Relaxed structures from a DFT study of vanadium (V, which isn't a vacancy) on Ge's site in GeO2 (P42/mnm)

They can include metastable forms and reference structures, such as a clean host or a free molecule. Learned potentials proposed many of the starting structures, and made any amorphous part.

A periodic cell (Ge31O64V, charge +1), relaxed in r2SCAN with forces of up to 0.13 eV/Å left:
96
Lattice="0 8.8233 -5.7402 8.8233 0 -5.7402 -8.8233 0 -5.7402" pbc="T T T"
O 0.857 7.965 -15.814
O -1.337 7.489 -14.366
O 0.856 3.549 -12.914
O -0.856 5.276 -12.92
Ge -2.204 6.621 -12.914
Ge 2.207 6.617 -12.917
O -3.549 7.968 -12.919
O 0.86 7.963 -12.914
O 5.275 7.968 -12.914
O -1.355 3.071 -11.482
Ge 0 4.418 -11.482
O -3.064 5.761 -11.482
O 1.348 5.759 -11.482
O -5.754 7.471 -11.481
O -1.345 7.48 -11.482
O 3.064 7.476 -11.482
O -0.858 0.859 -10.074
Ge -2.234 2.235 -10.048
Ge 2.217 2.219 -10.04
O 0.855 3.548 -10.05
O -3.561 3.561 -10.044
O 5.268 3.555 -10.046
O -5.262 5.265 -10.044
O -0.856 5.276 -10.044
O 3.553 5.271 -10.046
Ge -6.589 6.589 -10.048
Ge -2.204 6.621 -10.049
Ge 2.206 6.617 -10.049
Ge 6.606 6.608 -10.041
O -3.55 7.968 -10.044
O 0.86 7.963 -10.048
O 5.274 7.968 -10.05
Ge -0.001 0.001 -8.587
O -3.06 1.346 -8.616
O 1.336 1.337 -8.626
O -5.762 3.063 -8.617
O -1.347 3.061 -8.617
O 3.061 3.063 -8.607
Ge -4.412 4.413 -8.607
Ge 0 4.413 -8.611
Ge 4.412 4.413 -8.617
O -7.478 5.764 -8.617
O -3.062 5.762 -8.616
O 1.346 5.764 -8.607
O 5.761 5.763 -8.607
O -5.765 7.479 -8.617
O -1.338 7.487 -8.598
O 3.058 7.479 -8.607
O -5.276 0.857 -7.174
O -0.861 0.863 -7.175
O 3.547 0.857 -7.179
Ge -6.606 2.219 -7.183
Ge -2.208 2.208 -7.176
Ge 2.202 2.204 -7.174
Ge 6.59 2.233 -7.176
O 0.854 3.548 -7.179
O -3.555 3.554 -7.177
O 5.262 3.561 -7.179
O -5.27 5.271 -7.178
O -0.856 5.277 -7.174
O 3.561 5.265 -7.179
Ge -2.217 6.607 -7.182
Ge 2.233 6.591 -7.175
O 0.857 7.966 -7.149
V -8.821 0 -5.739
Ge -4.406 0.002 -5.741
Ge -0.001 0.001 -5.741
Ge 4.405 0 -5.742
O -7.476 1.347 -5.742
O -3.066 1.35 -5.742
O 1.344 1.345 -5.741
O 5.752 1.356 -5.742
O -5.76 3.066 -5.741
O -1.35 3.067 -5.742
O 3.063 3.065 -5.742
Ge -4.412 4.413 -5.742
Ge -0.001 4.407 -5.741
Ge 4.411 4.412 -5.742
O -3.066 5.759 -5.742
O 1.355 5.752 -5.741
O -1.349 7.477 -5.742
O -5.276 0.858 -4.309
O -0.861 0.863 -4.309
O 3.548 0.857 -4.304
Ge -2.208 2.209 -4.308
Ge 2.203 2.205 -4.309
O 0.855 3.549 -4.304
O -0.857 5.277 -4.309
Ge -4.412 0.001 -2.871
Ge -0.002 0.002 -2.894
Ge 4.411 0.001 -2.872
O -3.06 1.347 -2.868
O 1.337 1.338 -2.858
O -1.347 3.061 -2.867
Ge -0.001 4.413 -2.872
O -0.858 0.859 -1.41

A periodic cell (Ge31O64V, charge -1, atomic moments summing to 1.9 μB), relaxed in r2SCAN with forces of up to 0.22 eV/Å left:
96
Lattice="0 8.8233 -5.7402 8.8233 0 -5.7402 -8.8233 0 -5.7402" pbc="T T T"
O 0.889 7.935 -15.704
O -1.356 7.469 -14.344
O 0.853 3.553 -12.919
O -0.86 5.272 -12.914
Ge -2.207 6.618 -12.919
Ge 2.206 6.618 -12.914
O -3.554 7.965 -12.914
O 0.859 7.964 -12.906
O 5.271 7.971 -12.919
O -1.354 3.07 -11.482
Ge -0.004 4.404 -11.482
O -3.066 5.759 -11.482
O 1.348 5.754 -11.482
O -5.756 7.471 -11.481
O -1.351 7.474 -11.481
O 3.07 7.476 -11.482
Ge -4.421 8.821 -11.482
Ge 2.206 2.208 -10.052
Ge 2.206 6.618 -10.05
Ge 6.616 6.618 -10.051
O 0.859 7.964 -10.058
O -0.889 0.89 -9.965
Ge -2.196 2.196 -10.037
O -3.554 3.554 -10.046
O 0.852 3.553 -10.044
O 5.269 3.554 -10.048
O -5.271 5.272 -10.046
O -0.86 5.272 -10.05
O 3.553 5.271 -10.048
Ge -6.629 6.629 -10.037
Ge -2.208 6.617 -10.045
O -3.554 7.965 -10.049
O 5.271 7.971 -10.044
Ge -0.001 0.001 -8.616
O -3.089 1.364 -8.598
O 1.355 1.356 -8.604
O 5.734 1.364 -8.626
O -5.757 3.068 -8.61
O -1.363 3.09 -8.598
O 3.067 3.068 -8.614
O 7.46 3.09 -8.626
Ge -4.412 4.412 -8.611
Ge -0.001 4.413 -8.612
Ge 4.411 4.413 -8.613
O -7.461 5.735 -8.598
O 1.362 5.736 -8.626
O -3.068 5.757 -8.61
O 5.755 5.757 -8.613
O -5.735 7.462 -8.597
O -1.356 7.469 -8.62
O 3.088 7.462 -8.626
O 0.887 7.935 -7.259
O -5.272 0.854 -7.179
O -0.86 0.861 -7.166
O 3.552 0.86 -7.174
Ge -6.617 2.208 -7.172
Ge -2.207 2.207 -7.174
Ge 2.206 2.208 -7.179
Ge 6.628 2.196 -7.186
O -3.554 3.554 -7.175
O 0.859 3.554 -7.174
O 5.269 3.554 -7.177
O -5.27 5.271 -7.175
O -0.853 5.273 -7.179
O 3.553 5.271 -7.177
Ge -2.207 6.618 -7.171
Ge 2.195 6.63 -7.186
Ge -0.001 0.001 -5.742
Ge 4.42 0.005 -5.741
O -3.071 1.349 -5.742
O -7.444 1.381 -5.742
O 1.35 1.351 -5.742
O 5.754 1.355 -5.742
O -5.745 3.08 -5.741
O -1.349 3.072 -5.742
O 3.064 3.066 -5.742
Ge -4.412 4.413 -5.742
Ge 0.003 4.422 -5.741
Ge 4.411 4.412 -5.741
O -3.079 5.746 -5.741
O 1.353 5.756 -5.742
O -1.381 7.443 -5.741
O -5.272 0.854 -4.304
O -0.86 0.861 -4.318
O 3.552 0.86 -4.31
Ge -2.207 2.208 -4.31
Ge 2.206 2.208 -4.305
O 0.859 3.554 -4.309
O -0.854 5.273 -4.304
Ge -4.412 0.001 -2.871
Ge -0.001 0.001 -2.867
Ge 4.411 0.001 -2.871
O 1.355 1.356 -2.88
Ge -0.001 4.412 -2.871
O -0.89 0.89 -1.518
V 0 0.001 0

A periodic cell (Ge31O64V, atomic moments summing to 0.9 μB), relaxed in r2SCAN with forces of up to 0.17 eV/Å left:
96
Lattice="0 8.8233 -5.7402 8.8233 0 -5.7402 -8.8233 0 -5.7402" pbc="T T T"
O 0.867 7.956 -15.754
O -1.35 7.476 -14.351
O 0.855 3.549 -12.915
O -0.859 5.271 -12.917
Ge -2.206 6.618 -12.916
Ge 2.206 6.617 -12.915
O -3.554 7.966 -12.917
O 0.86 7.963 -12.909
O 5.275 7.969 -12.915
O -1.35 3.065 -11.482
Ge -0.003 4.411 -11.482
O -3.065 5.759 -11.482
O 1.348 5.755 -11.482
O -5.76 7.476 -11.482
O -1.349 7.477 -11.482
O 3.068 7.476 -11.482
Ge -4.414 8.822 -11.482
O 0.86 7.963 -10.055
O -0.869 0.869 -10.014
Ge -2.208 2.209 -10.042
Ge 2.212 2.214 -10.042
O 0.855 3.548 -10.048
O -3.555 3.555 -10.046
O 5.268 3.555 -10.047
O -5.27 5.271 -10.046
O -0.859 5.271 -10.047
O 3.554 5.27 -10.048
Ge -6.616 6.616 -10.042
Ge -2.207 6.618 -10.049
Ge 2.207 6.617 -10.05
Ge 6.61 6.612 -10.043
O -3.554 7.966 -10.047
O 5.275 7.968 -10.048
Ge -0.001 0.001 -8.599
O 1.349 1.35 -8.611
O -3.073 1.353 -8.606
O 5.751 1.353 -8.617
O -5.758 3.067 -8.615
O -1.353 3.074 -8.606
O 3.066 3.067 -8.609
O 7.471 3.073 -8.617
Ge -4.412 4.413 -8.612
Ge 0 4.413 -8.611
Ge 4.411 4.413 -8.611
O -7.472 5.752 -8.606
O -3.067 5.758 -8.614
O 1.352 5.752 -8.617
O 5.757 5.758 -8.609
O -5.752 7.473 -8.606
O -1.35 7.476 -8.613
O 3.071 7.472 -8.617
O -5.276 0.857 -7.176
O -0.861 0.862 -7.168
O 3.553 0.86 -7.176
Ge -6.611 2.214 -7.181
Ge -2.208 2.208 -7.174
Ge 2.206 2.207 -7.176
Ge 6.615 2.209 -7.18
O -3.555 3.555 -7.176
O 0.858 3.554 -7.176
O 5.269 3.555 -7.177
O -5.27 5.27 -7.176
O -0.856 5.277 -7.175
O 3.554 5.271 -7.177
Ge -2.213 6.612 -7.181
Ge 2.207 6.616 -7.181
O 0.867 7.956 -7.21
Ge -0.001 0.001 -5.742
Ge 4.413 0.003 -5.741
O -3.07 1.35 -5.742
O 1.348 1.349 -5.742
O 5.759 1.35 -5.741
O -7.468 1.356 -5.742
O -5.757 3.068 -5.742
O -1.35 3.071 -5.742
O 3.064 3.066 -5.742
Ge -4.412 4.413 -5.742
Ge 0.002 4.415 -5.742
Ge 4.411 4.412 -5.741
O -3.068 5.757 -5.742
O 1.349 5.76 -5.741
O -1.356 7.469 -5.742
O -5.276 0.857 -4.308
O -0.861 0.862 -4.315
O 3.553 0.859 -4.306
Ge -2.208 2.208 -4.31
Ge 2.206 2.207 -4.308
O 0.857 3.554 -4.306
O -0.856 5.277 -4.308
Ge -4.412 0.001 -2.871
Ge -0.001 0.001 -2.885
Ge 4.411 0.001 -2.871
O 1.349 1.35 -2.873
Ge -0.001 4.412 -2.871
O -0.868 0.869 -1.469
V 0 0.001 -0.001

A periodic cell (Ge77O156V, charge +1), relaxed in r2SCAN:
234
Lattice="0 13.235 2.8701 -13.235 0 2.8701 8.8233 4.4117 11.4803" pbc="T T T"
V 0.002 0 0.001
O -5.269 0.86 1.435
O -0.857 0.858 1.406
Ge -2.239 2.239 1.434
O -0.86 5.269 1.435
O -11.889 1.345 2.87
O -7.475 1.348 2.869
O -3.059 1.346 2.862
O 1.337 1.337 2.854
O -10.169 3.066 2.87
O -5.76 3.067 2.869
O -1.346 3.059 2.862
Ge -8.817 4.418 2.87
Ge -4.419 4.42 2.873
Ge 0.001 4.413 2.869
O -7.475 5.76 2.87
O -3.066 5.76 2.869
O 1.348 5.757 2.869
O -5.76 7.475 2.87
O -1.348 7.476 2.869
Ge -4.418 8.817 2.87
Ge 0 8.816 2.87
O -3.066 10.169 2.87
O -1.346 11.889 2.87
O -9.691 0.855 4.299
Ge -11.015 2.22 4.31
Ge -6.616 2.207 4.305
Ge -2.211 2.21 4.305
Ge 2.204 2.203 4.308
O -12.38 3.543 4.3
O 0.856 3.547 4.301
O -7.967 3.551 4.305
O -3.554 3.554 4.301
O -9.682 5.266 4.306
O -5.27 5.271 4.308
O -0.859 5.267 4.303
Ge -11.026 6.616 4.306
Ge -6.615 6.614 4.306
Ge -2.206 6.616 4.304
Ge 2.209 6.614 4.306
O -7.959 7.958 4.303
O -3.551 7.967 4.305
O 0.86 7.966 4.305
O -9.669 9.669 4.308
O -5.266 9.682 4.306
O -0.855 9.692 4.299
Ge -6.616 11.026 4.306
Ge -2.22 11.016 4.31
O -3.545 12.38 4.3
O 0.856 12.378 4.277
O -10.173 3.062 5.744
O -5.758 3.064 5.74
O -1.348 3.064 5.738
O 3.064 3.063 5.741
Ge -8.818 4.414 5.741
Ge -4.41 4.41 5.739
Ge 0 4.411 5.74
O -7.473 5.758 5.742
O -3.064 5.758 5.739
O 1.347 5.758 5.739
O -10.168 7.474 5.741
O -5.758 7.473 5.742
O -1.348 7.478 5.737
O 3.066 7.475 5.741
Ge -8.807 8.807 5.742
Ge -4.414 8.818 5.742
Ge -0.002 8.821 5.739
O -11.88 10.166 5.74
O -7.474 10.168 5.741
O -3.062 10.173 5.745
O 1.344 10.177 5.731
O -10.167 11.881 5.74
O -5.758 11.887 5.739
O -1.338 11.899 5.724
Ge -8.815 13.236 5.74
Ge -4.413 13.234 5.74
Ge -0.001 13.237 5.763
Ge -6.617 2.205 7.173
Ge -2.206 2.206 7.175
O -7.965 3.552 7.176
O -3.552 3.552 7.174
O 0.858 3.553 7.175
O 5.276 3.555 7.18
O -9.68 5.268 7.175
O -5.267 5.267 7.175
O -0.859 5.27 7.175
O 3.556 5.27 7.177
Ge -6.612 6.612 7.178
Ge -2.205 6.618 7.173
Ge 2.205 6.617 7.175
O -7.957 7.957 7.179
O -3.552 7.964 7.176
O 0.858 7.968 7.173
O -9.668 9.669 7.174
O -5.267 9.681 7.176
O -0.857 9.688 7.171
O 3.552 9.683 7.168
Ge -10.996 10.996 7.174
Ge -6.614 11.027 7.176
Ge -2.203 11.032 7.178
Ge 2.207 11.028 7.174
O -7.966 12.375 7.175
O -3.547 12.379 7.172
O 0.858 12.377 7.176
O -5.267 14.094 7.173
O -0.861 14.097 7.176
O -5.757 3.065 8.612
O -1.348 3.064 8.612
O 3.066 3.064 8.613
Ge -8.822 4.411 8.611
Ge -4.409 4.41 8.605
Ge -0.001 4.411 8.61
Ge 4.409 4.41 8.612
O -7.473 5.757 8.614
O -3.065 5.757 8.611
O 1.346 5.759 8.611
O 5.765 5.756 8.619
O -5.757 7.474 8.614
O -1.349 7.476 8.61
O 3.063 7.478 8.61
Ge -8.814 8.814 8.614
Ge -4.41 8.823 8.612
Ge -0.001 8.824 8.609
Ge 4.403 8.832 8.607
O -7.475 10.169 8.611
O -3.063 10.171 8.611
O 1.345 10.173 8.606
O -10.178 11.891 8.601
O -5.758 11.888 8.61
O -1.347 11.89 8.61
O 3.061 11.89 8.606
Ge -8.821 13.237 8.609
Ge -4.411 13.236 8.611
Ge -0.002 13.237 8.616
Ge 4.41 13.236 8.609
O -7.477 14.583 8.607
O -3.064 14.583 8.609
O 1.346 14.582 8.609
O -3.551 3.551 10.046
O 0.855 3.553 10.048
O -5.27 5.271 10.045
O -0.865 5.268 10.049
O 3.554 5.272 10.046
Ge -6.619 6.619 10.047
Ge -2.209 6.615 10.042
Ge 2.202 6.62 10.044
Ge 6.586 6.649 10.047
O -3.555 7.959 10.05
O 0.855 7.966 10.045
O 5.257 7.978 10.046
O -5.27 9.679 10.048
O -0.86 9.682 10.044
O 3.546 9.69 10.041
Ge -6.617 11.03 10.046
Ge -2.207 11.029 10.048
Ge 2.2 11.035 10.043
O -7.968 12.377 10.043
O -3.553 12.377 10.046
O 0.855 12.379 10.046
O 5.268 12.379 10.045
O -9.688 14.092 10.041
O -5.27 14.094 10.046
O -0.86 14.095 10.046
O 3.553 14.095 10.045
Ge 2.205 15.442 10.047
O -7.964 7.964 10.053
Ge -4.412 4.411 11.459
Ge 0.002 4.413 11.481
Ge 4.403 4.411 11.48
O -3.074 5.749 11.496
O 1.346 5.76 11.481
O 5.754 5.766 11.48
O -5.756 7.47 11.489
O -1.35 7.474 11.476
O 3.062 7.479 11.479
O 7.468 7.481 11.481
Ge -4.41 8.826 11.482
Ge 0.002 8.829 11.479
Ge 4.396 8.839 11.479
O -7.478 10.172 11.48
O -3.064 10.169 11.484
O 1.346 10.174 11.479
O 5.756 10.173 11.479
O -5.759 11.889 11.481
O -1.348 11.889 11.481
O 3.062 11.889 11.479
Ge -4.411 13.236 11.481
Ge -0.002 13.237 11.481
Ge 4.406 13.233 11.479
O -7.476 14.584 11.48
O -3.064 14.583 11.483
O 1.346 14.583 11.481
O 5.761 14.585 11.477
O -5.268 5.269 12.943
O -0.867 5.267 12.921
Ge -2.191 6.631 12.91
Ge 2.205 6.621 12.915
O -3.557 7.955 12.921
O 0.854 7.964 12.914
O 5.257 7.978 12.913
O -5.271 9.681 12.916
O -0.861 9.68 12.915
O 3.547 9.688 12.917
Ge -6.62 11.033 12.915
Ge -2.206 11.031 12.916
Ge 2.203 11.032 12.914
Ge 6.614 11.031 12.915
O -3.553 12.38 12.918
O 0.858 12.376 12.913
O 5.27 12.38 12.915
O -5.268 14.1 12.919
O -0.858 14.093 12.92
O 3.555 14.096 12.915
O 7.969 14.103 12.921
Ge -6.616 15.443 12.913
Ge -2.202 15.437 12.915
Ge 2.204 15.44 12.916
Ge 6.604 15.428 12.911
O 5.279 16.792 12.921
Ge 0.007 13.227 14.348
Ge -4.412 8.831 14.35
O -3.063 10.171 14.351
O -5.76 11.889 14.351
O -1.346 11.887 14.352
Ge -4.413 13.234 14.351
O -3.066 14.588 14.358
O 1.348 14.58 14.352
O -5.749 16.309 14.366
O -1.353 16.301 14.359
O 3.064 16.299 14.352
O -3.552 12.378 15.785
Ge -2.173 15.408 15.787
O -3.555 16.789 15.814
O 0.857 16.787 15.785

A periodic cell (Ge77O156V, charge -1, atomic moments summing to 1.9 μB), relaxed in r2SCAN:
234
Lattice="0 13.235 2.8701 -13.235 0 2.8701 8.8233 4.4117 11.4803" pbc="T T T"
V 0 0 0
O -5.275 0.858 1.436
Ge -2.19 2.19 1.446
O -0.858 5.275 1.435
O -0.883 0.884 1.514
O -7.478 1.349 2.871
O -11.853 1.382 2.87
O -3.091 1.365 2.889
O 1.359 1.358 2.878
O -10.149 3.086 2.87
O -5.759 3.064 2.872
O -1.365 3.091 2.889
Ge -8.82 4.415 2.87
Ge -4.408 4.408 2.87
Ge -0.005 4.413 2.873
O -7.474 5.761 2.87
O -3.063 5.759 2.872
O 1.348 5.759 2.871
O -5.761 7.474 2.87
O -1.349 7.478 2.871
Ge -4.415 8.82 2.87
Ge 0.005 8.83 2.87
O -3.086 10.149 2.87
O -1.382 11.853 2.871
O -9.673 0.86 4.31
Ge -11.024 2.211 4.3
Ge -6.62 2.206 4.307
Ge -2.205 2.205 4.311
Ge 2.207 2.207 4.303
O -12.376 3.562 4.31
O -7.957 3.561 4.308
O -3.556 3.556 4.312
O 0.86 3.558 4.308
O -9.675 5.28 4.307
O -5.272 5.272 4.304
O -0.856 5.279 4.31
Ge -11.031 6.617 4.304
Ge -6.621 6.62 4.306
Ge -2.205 6.62 4.307
Ge 2.204 6.619 4.304
O -7.968 7.968 4.306
O -3.561 7.957 4.308
O 0.857 7.961 4.306
O -9.686 9.685 4.302
O -5.28 9.675 4.307
O -0.859 9.673 4.31
Ge -6.618 11.03 4.305
Ge -2.211 11.024 4.302
O -3.563 12.376 4.311
O 0.883 12.352 4.384
O -10.165 3.071 5.74
O -5.76 3.064 5.742
O -1.348 3.068 5.745
O 3.066 3.065 5.738
Ge -8.824 4.413 5.74
Ge -4.414 4.414 5.74
Ge 0 4.414 5.741
O -7.477 5.761 5.74
O -3.064 5.76 5.742
O 1.347 5.76 5.741
O -10.173 7.478 5.74
O -5.762 7.477 5.74
O -1.349 7.477 5.744
O 3.063 7.476 5.74
Ge -8.833 8.833 5.74
Ge -4.414 8.824 5.74
Ge 0.004 8.823 5.743
O -11.886 10.169 5.74
O -7.479 10.173 5.74
O -3.071 10.165 5.741
O -10.17 11.887 5.739
O -5.759 11.887 5.741
O -1.358 11.877 5.748
Ge -8.83 13.231 5.74
Ge -4.413 13.24 5.744
Ge 0.001 13.235 5.74
O 1.365 10.144 5.758
Ge -6.619 2.206 7.178
Ge -2.206 2.206 7.175
O -7.964 3.556 7.175
O -3.554 3.554 7.172
O 0.86 3.554 7.174
O 5.266 3.552 7.172
O -9.682 5.273 7.174
O -5.273 5.273 7.171
O -0.857 5.272 7.176
O 3.546 5.267 7.17
Ge -6.622 6.622 7.174
Ge -2.206 6.619 7.177
Ge 2.205 6.617 7.175
O -7.97 7.969 7.173
O -3.556 7.964 7.175
O 0.855 7.957 7.18
O -9.686 9.686 7.177
O -5.273 9.683 7.175
O -0.859 9.677 7.179
O 3.556 9.679 7.183
Ge -11.045 11.045 7.184
Ge -6.62 11.032 7.175
Ge -2.207 11.028 7.174
Ge 2.205 11.029 7.181
O -7.961 12.379 7.176
O -3.559 12.375 7.179
O 0.859 12.375 7.193
O -5.279 14.091 7.181
O -0.858 14.094 7.193
O -5.761 3.063 8.608
O -1.343 3.064 8.605
O 3.065 3.063 8.607
Ge -8.824 4.413 8.609
Ge -4.412 4.413 8.606
Ge 0.002 4.412 8.609
Ge 4.412 4.416 8.607
O -7.48 5.762 8.604
O -3.063 5.761 8.607
O 1.348 5.759 8.61
O 5.733 5.777 8.592
O -5.762 7.481 8.604
O -1.346 7.477 8.611
O 3.065 7.474 8.61
Ge -8.829 8.829 8.609
Ge -4.413 8.825 8.608
Ge 0.001 8.822 8.612
Ge 4.417 8.818 8.612
O -7.476 10.173 8.61
O -3.065 10.17 8.609
O 1.35 10.166 8.616
O -10.144 11.87 8.628
O -5.76 11.888 8.611
O -1.349 11.886 8.613
O 3.069 11.885 8.616
Ge -8.823 13.231 8.613
Ge -4.414 13.235 8.612
Ge 0.001 13.234 8.615
Ge 4.412 13.234 8.612
O -7.477 14.584 8.614
O -3.068 14.583 8.615
O 1.349 14.584 8.613
O -3.553 3.553 10.028
O 0.867 3.556 10.04
O -5.271 5.272 10.027
O -0.853 5.271 10.042
O 3.549 5.268 10.045
Ge -6.617 6.618 10.04
Ge -2.205 6.619 10.046
Ge 2.208 6.615 10.046
Ge 6.633 6.602 10.036
O -7.967 7.968 10.038
O -3.553 7.969 10.041
O 0.862 7.964 10.046
O 5.274 7.961 10.044
O -5.267 9.69 10.04
O -0.856 9.682 10.046
O 3.558 9.677 10.048
Ge -6.617 11.03 10.045
Ge -2.206 11.028 10.043
Ge 2.211 11.025 10.047
O -3.554 12.375 10.045
O 0.861 12.374 10.05
O 5.271 12.373 10.046
O -9.677 14.094 10.049
O -5.272 14.092 10.046
O -0.858 14.093 10.049
O 3.553 14.091 10.046
Ge 2.207 15.441 10.043
O -7.957 12.38 10.05
Ge -4.412 4.412 11.481
Ge 0.002 4.407 11.477
Ge 4.418 4.416 11.481
O -3.054 5.77 11.472
O 1.347 5.76 11.479
O 5.758 5.76 11.481
O -5.777 7.503 11.463
O -1.341 7.482 11.479
O 3.067 7.474 11.481
O 7.475 7.477 11.481
Ge -4.416 8.824 11.477
Ge 0.002 8.823 11.48
Ge 4.421 8.814 11.481
O -7.474 10.171 11.48
O -3.063 10.169 11.477
O 1.35 10.169 11.481
O 5.761 10.168 11.481
O -5.759 11.886 11.48
O -1.347 11.887 11.479
O 3.066 11.885 11.481
Ge -4.412 13.233 11.48
Ge 0.002 13.233 11.481
Ge 4.412 13.233 11.481
O -7.477 14.581 11.482
O -3.064 14.579 11.476
O 1.348 14.582 11.478
O 5.753 14.576 11.48
O -5.295 5.295 12.837
O -0.849 5.271 12.91
Ge -2.2 6.623 12.919
Ge 2.206 6.616 12.916
O -3.553 7.974 12.91
O 0.868 7.971 12.914
O 5.274 7.962 12.919
O -5.268 9.686 12.915
O -0.851 9.69 12.912
O 3.556 9.679 12.915
Ge -6.615 11.027 12.916
Ge -2.206 11.027 12.914
Ge 2.209 11.027 12.915
Ge 6.619 11.029 12.916
O -3.556 12.368 12.91
O 0.86 12.374 12.917
O 5.264 12.367 12.914
O -5.271 14.088 12.912
O -0.855 14.09 12.909
O 3.545 14.086 12.913
O 7.965 14.084 12.91
Ge -6.619 15.44 12.917
Ge -2.207 15.442 12.91
Ge 2.208 15.441 12.914
Ge 6.612 15.435 12.92
O 5.261 16.787 12.911
O -3.063 10.168 14.349
O -5.76 11.888 14.35
O -1.348 11.887 14.348
Ge -4.407 13.234 14.348
O -3.046 14.555 14.332
O 1.348 14.583 14.349
O -5.77 16.289 14.343
O -1.32 16.282 14.332
O 3.066 16.298 14.349
Ge -4.416 8.817 14.351
Ge -0.003 13.238 14.35
O -3.529 16.763 15.707
O -3.554 12.371 15.785
Ge -2.222 15.457 15.775
O 0.863 16.789 15.785
